Calculated properties

Compound; Symmetry; Case; expt.; Theory; Average volume per atom [Å³ per atom]
tetragonal SrC2; I4/mmm; -; volume = 19.09 Å³/atom (diffraction); r2SCAN; 19.1
CdHgZn3Se5; No. 160; -; -; PBEsol; 24.7
SrLa2SnO6; No. 146; -; -; HSE06; 15.7
Au3AgBi2; No. 139; -; -; OFR2; 23.3
LaPt3P; No. 99; -; -; PBEsol; 17.9
3R-copper indium oxide; -; +1% axial strain in the [0001] direction; unstrained CuInO2 (R-3m): volume = 13.60 Å³/atom (diffraction); r²SCAN-L; 13.9
MgGaAlS2Te2; No. 1; -; -; SevenNet-0 (machine-learned potential); 27.5
HgBe3S3Se; R3m; -; -; PET-OMAD-S (machine-learned potential); 17.2
Al3Ni2; No. 71; -; -; PBEsol; 13.0
diphosphorus trisulfide; No. 62; -; -; PET-OMat-S+D3(BJ) (machine-learned potential); 19.7
ordered Cs0.5K0.5Cl; No. 166; -; -; r2SCAN; 54.8
potassium hexafluorobismuthate(V); No. 149; -; KBiF6 (P-4c2): volume = 17.33 Å³/atom (diffraction); HSE06; 21.1
CsSnFBr2; No. 11; at p = 3 GPa; -; BEEF-vdW; 29.8
CsNaS; No. 166; -; CsNaS (P4/nmm): volume = 30.43 Å³/atom (diffraction); PBEsol; 33.2
AuAgBr6; No. 148; -; -; PET-MAD-S 1.6 (machine-learned potential); 28.8
SrLaAuSTe2; No. 63; under biaxial strain of -1.6% in the (001) plane; -; r2SCAN; 28.8
Zr6AlGa2C3; C2/m; -; -; BEEF-vdW; 17.2
SnTi2S2Se4; No. 5; -; -; optB88-vdW; 23.7
L10 VPt; -; under biaxial strain of -1% in the (001) plane; unstrained VPt (P4/mmm): volume = 14.08 Å³/atom (diffraction); PBEsol; 13.6
WRuAl; No. 107; -; -; r2SCAN; 14.2
CaCu2O3; Cmmm; -; -; r²SCAN-L; 11.9
molybdenum monoarsenide; No. 129; -; -; PET-OMAD-S (machine-learned potential); 15.3
ScRhPt2; P4/mmm; -; -; LDA; 14.8
Ti4Si3GeTe4; I-42m; -; -; PBEsol; 18.6